Simulation summary

crystal & space group & functional & result & measured \\
\hline
rhombohedral IrPt$_4$ & R$\bar{3}$m & Meep, on r2SCAN & wire-grid extinction ratio (ER) at λ = 365 nm 27.1 dB; transmission of the wire grid at 365 nm 72 % & - \\
monoclinic SrAl$_4$O$_7$ (strontium dialuminate) & C2/c & r2SCAN+rVV10 & V/N 13.0 Å³ per atom & volume = 13.03 Å³/atom (diffraction) \\